Calculated properties

| Formula | Space group | Case | Method | Remark | Result | lab value |
|---|---|---|---|---|---|---|
| Cs3NaSe4 | Immm | - | AM05 | - | harmonic average of the effective mass of holes over crystal directions 1.138 m_e | - |
| NaYbO2 | R-3m | - | r2SCAN+rVV10 | doubtful | harmonic average of the effective mass of holes over crystal directions 0.971 m_e | - |
| C7H4BrNS | P21 | at 4.5 GPa | rVV10 | - | harmonic average of the effective mass of holes over crystal directions 1.847 m_e | - |
| TiRuAl2 | F-43m | - | LDA | - | harmonic average of the effective mass of holes over crystal directions 0.608 m_e | - |
| HgPtF6 | R-3 | - | AM05 | doubtful | harmonic average of the effective mass of holes over crystal directions 3.250 m_e | - |
| MgHCl | P6_3/mmc | +0.75% (11-20) biaxial strain | PBEsol | - | harmonic average of the effective mass of holes over crystal directions 0.784 m_e; energy difference ΔE with respect to the unstrained lattice 0.181 meV per atom; average in-plane stress (tensile positive) 0.377 GPa | - |
| TaNbI6Br2 | C2 | +1.5% uniaxial strain along [010], other dimensions held | LDA | doubtful | harmonic average of the effective mass of holes over crystal directions 0.865 m_e | - |
| tungsten disulfide (WS2) | P-6m2 | - | r2SCAN+D3(BJ) | - | harmonic average of the effective mass of holes over crystal directions 0.854 m_e | WS2 (single-layer 2H, P63/mmc): hole mass 0.45 m_e (monolayer, doped, 85 K, ARPES) |
| GeCO4 | I-4 | - | r2SCAN | doubtful | harmonic average of the effective mass of holes over crystal directions 4.125 m_e | - |
| CdInAsS | R3m | - | r2SCAN | - | harmonic average of the effective mass of holes over crystal directions 0.121 m_e; modulus of rigidity (Hill average) 23.66 GPa; Hill-averaged Young's modulus 62.63 GPa; elastic stiffness coefficient c11 98.26 GPa; elastic stiffness coefficient c12 42.94 GPa | - |
| ZrO2 | Pca21 | +4.5% shear strain between [010] and [100] | mBJ | - | harmonic average of the effective mass of holes over crystal directions 2.304 m_e | - |
| Ge6H12N3OP | R3m | - | r2SCAN+D3(BJ) | - | harmonic average of the effective mass of holes over crystal directions 4.085 m_e | - |
| tetragonal gadolinium niobate | - | - | PBEsol | doubtful | harmonic average of the effective mass of holes over crystal directions 1.946 m_e | - |
| ordered HfS0.5Se1.5 | Pm | - | LDA | - | harmonic average of the effective mass of holes over crystal directions 0.255 m_e | - |
| Ga2ScAlO6 | C2/m | at the lattice parameters of Lu2ScAlO6 | PBEsol | - | harmonic average of the effective mass of holes over crystal directions 0.837 m_e | - |
| C6H14N2 | P2_1/c | (001) biaxial strain, ε_∥ = +2.25%, ε_⊥ = 0 | r2SCAN+D3(BJ)-ATM | - | harmonic average of the effective mass of holes over crystal directions 2.455 m_e | - |
| Cs2Ba2AsSb | P4mm | - | r2SCAN | doubtful | harmonic average of the effective mass of holes over crystal directions 1.591 m_e | - |
| PbTl2Se2O8 | R-3m | - | r2SCAN+rVV10 | doubtful | harmonic average of the effective mass of holes over crystal directions 2.494 m_e | - |
| Li2GaAlO4 | Pmn2_1 | - | rSCAN | doubtful | harmonic average of the effective mass of holes over crystal directions 2.539 m_e | - |
| lithium arsenate (Li3AsO4) | P-43n | +3% (001) biaxial strain | rMGGAC | - | harmonic average of the effective mass of holes over crystal directions 1.944 m_e; median of the energy distribution of optical transitions 11.37 eV | - |
| Mg2RuH6 | Fm-3m | 6 GPa | PBEsol | doubtful: two programs disagree under PBEsol | harmonic average of the effective mass of holes over crystal directions 8.359 m_e | - |
| Ba2Lu2O5 | Ima2 | +0.75% (100) biaxial strain | r2SCAN | doubtful | harmonic average of the effective mass of holes over crystal directions 0.905 m_e | - |
| YCoZn4 | F-43m | - | r2SCAN+rVV10 | doubtful: the gap is so narrow that the bands may be inverted | harmonic average of the effective mass of holes over crystal directions 0.205 m_e | - |
| CaZrIrAl | F-43m | - | HSE06 | doubtful | harmonic average of the effective mass of holes over crystal directions 0.668 m_e | - |
| GeSSe | Ima2 | - | PBEsol+D3 | - | harmonic average of the effective mass of holes over crystal directions 1.293 m_e | - |
| ZrPtSnSe6 | P3m1 | - | r2SCAN+rVV10 | doubtful: the gap is so narrow that the bands may be inverted | harmonic average of the effective mass of holes over crystal directions 0.865 m_e | - |
| SrPdCl6 | R-3m | - | r2SCAN | - | harmonic average of the effective mass of holes over crystal directions 2.050 m_e | - |
| MgBeZn3Se5 | Imm2 | - | TASK | - | harmonic average of the effective mass of holes over crystal directions 0.454 m_e | - |
| InBiSi2O7 | C2 | - | rVV10 | doubtful | harmonic average of the effective mass of holes over crystal directions 1.321 m_e | - |
| 1T-Sc2CCl2 | - | - | HSE06+D3(BJ) | doubtful | harmonic average of the effective mass of holes over crystal directions 0.920 m_e | - |
| CaZnO2 | Pmmn | +1.2% (001) biaxial strain | PBEsol | doubtful | harmonic average of the effective mass of holes over crystal directions 0.848 m_e | - |
| C6H12Se2 | P-1 | 2 GPa | HSE06+D3 | doubtful | harmonic average of the effective mass of holes over crystal directions 3.159 m_e | - |